{"compound": "Sn3Ge5Se5Te3", "space_group": "Pm, #6", "system": "neutral vacant tin site (next to 3 Se), 32-atom supercell", "method": "LDA", "computed maximum gap around the Fermi energy [eV]": 0.606, "computed energy gap between occupied and unoccupied states [eV]": 0.000}
{"compound": "Ta6V7", "space_group": "R-3m", "system": "(10-11) surface, 12.8 Å film", "method": "GGA-PBEsol", "surface energy per unit area [J/m²]": 2.95}
{"compound": "silver thallium telluride AgTl3Te2", "space_group": "P21/c, #14", "system": "mercury atom occupying a thallium lattice site (12-fold site), substituted fraction x = 1/12", "method": "r2SCAN+rVV10", "ΔE_sub [eV]": 0.96}
{"compound": "Sc2Pd intermetallic", "space_group": "Fd-3m, #227", "system": "cobalt atom occupying a palladium lattice site, substituted fraction x = 1/8", "method": "HSE06", "remark": "doubtful: it includes the strain energy of another functional's geometry", "ΔE_sub [eV]": 2.28}
{"compound": "lanthanum rhodium zinc germanide La2Rh4ZnGe3", "space_group": "C222, #21", "system": "tin atom occupying a germanium lattice site (4-fold site), substituted fraction x = 1/9", "method": "rev-vdW-DF2", "remark": "doubtful: it includes the strain energy of another functional's geometry", "ΔE_sub [eV]": 0.46}
{"compound": "Zn2AlNO2", "space_group": "Cmc21", "method": "r2SCAN+D3(BJ)-ATM", "computed maximum gap around the Fermi energy [eV]": 2.321, "computed energy gap between occupied and unoccupied states [eV]": 2.321}
{"compound": "vanadium niobium oxide VNbO4", "space_group": "C2/m, #12", "method": "r²SCAN", "cell volume per atom [Å³/atom]": 12.7}
{"compound": "GaAlAsSb", "space_group": "R3m", "system": "(11-20) surface, 6.3 Å film", "method": "r2SCAN+D4", "electron affinity χ [eV]": 4.78}
{"compound": "TaFe4Al3 intermetallic", "space_group": "P4/mmm, #123", "method": "GGA-PBEsol", "shear sound speed (polycrystalline) [km s⁻¹]": 3.797, "Debye characteristic temperature from elastic data [K]": 546.6}
{"compound": "Sc4Pd2NiZn intermetallic", "space_group": "R-3m, #166", "system": "(11-20) facet, 11.5 Å thick film", "method": "HSE03", "density of electronic states g(E) within roughly 0.2 eV on either side of the Fermi level [states/eV per atom]": 0.658}
{"compound": "1T'-TaTe2", "system": "arsenic atom occupying a tellurium lattice site (site 2 of 3), substituted fraction x = 1/18", "method": "rVV10", "remark": "doubtful: the cells may differ in a second way, such as a distortion that only some of them made, so their differences needn't come from the stated change", "density of electronic states g(E) within roughly 0.4 eV on either side of the Fermi level [states/eV per atom]": 0.429}
{"compound": "barium tin sulfide Ba5SnS6", "space_group": "C2/m, #12", "method": "HSE06", "ΔEf [eV/atom]": -1.95}
{"compound": "HfAu5", "space_group": "Cmmm", "system": "(010) surface, 6.0 Å film", "method": "HSE06", "computed energy gap [eV]": 0.00}
{"compound": "cadmium mercury telluride Cd5HgTe6", "space_group": "R3, #146", "system": "neutral vacant tellurium site (site 4 of 4), 24-atom supercell", "method": "HSE06", "computed maximum gap around the Fermi energy [eV]": 1.456, "computed energy gap between occupied and unoccupied states [eV]": 1.456}
{"compound": "Ba2Ga3Al intermetallic", "space_group": "Fmmm, #69", "system": "neutral vacant barium site (next to 2 Al and 10 Ga), 24-atom supercell", "method": "WC", "density of electronic states g(E) within roughly 0.4 eV on either side of the Fermi level [states/eV per atom]": 0.674}
{"compound": "Ti2Ir2Co2ZnAl", "space_group": "P-4m2", "method": "BEEF-vdW", "density of electronic states g(E) within roughly 0.4 eV on either side of the Fermi level [states/eV per atom]": 0.412, "spin polarisation near the Fermi level [%]": 53.70, "largest local magnetic moment (spin contribution) [μ_B]": 0.651}
{"compound": "Cu2SO5", "space_group": "C2/m", "expt.": "ordered moment = 0.86 μB (monoclinic dolerophanite, for Cu, 1.5 K, neutron powder diffraction)", "method": "GGA-PBEsol", "remark": "doubtful: the moment doesn't fit the electron count, so bands are partly filled on this k-mesh", "density of electronic states g(E) within roughly 0.4 eV on either side of the Fermi level [states/eV per atom]": 0.333, "spin polarisation near the Fermi level [%]": -26.76, "largest local magnetic moment (spin contribution) [μ_B]": 0.409}
{"compound": "gadolinium telluride Gd2Te3", "space_group": "Pnma, #62", "system": "(100) facet, 11.9 Å thick film", "method": "HISS", "remark": "doubtful: it includes the strain energy of another functional's geometry", "surface energy per unit area [J/m²]": 0.28}
{"compound": "Sc2Cu2Zn3 intermetallic", "space_group": "C2/m, #12", "system": "gallium atom occupying a zinc lattice site (12-fold site), substituted fraction x = 1/12", "method": "GGA-PBEsol", "ΔE_sub [eV]": -0.35}
{"compound": "TiTaZnC", "space_group": "R3m", "method": "GGA-PBEsol", "density of electronic states g(E) within roughly 0.2 eV on either side of the Fermi level [states/eV per atom]": 0.647, "average band velocity magnitude at EF [10⁵ m/s]": 3.152, "G_Hill [GPa]": 87.92, "VRH Young's modulus [GPa]": 223.0, "elastic constant C11 [GPa]": 310.1, "elastic constant C12 [GPa]": 89.25}
{"compound": "KNaTeBr6", "space_group": "P312", "system": "(11-20) surface, 14.7 Å film", "method": "LDA", "remark": "doubtful: it includes the strain energy of another functional's geometry", "surface energy per unit area [J/m²]": 0.34}
{"compound": "MgZnO2", "space_group": "P63mc", "system": "neutral Mg vacancy, 32-atom cell", "method": "r²SCAN", "cell spin magnetic moment [μ_B]": 2, "largest local magnetic moment (spin contribution) [μ_B]": 0.494}
{"compound": "scandium ruthenium silicide Sc4Ru3Si", "space_group": "P4/mmm, #123", "system": "neutral ruthenium antisite on the silicon site, 32-atom simulation cell, with respect to the elemental phases", "method": "GGA-PBEsol", "energy of formation [eV]": 0.87}
{"compound": "Ag12Zn3Al intermetallic", "space_group": "P4/mmm, #123", "system": "neutral vacant zinc site (site 2 of 2), 32-atom supercell", "method": "LDA", "density of electronic states g(E) within roughly 0.4 eV on either side of the Fermi level [states/eV per atom]": 0.294}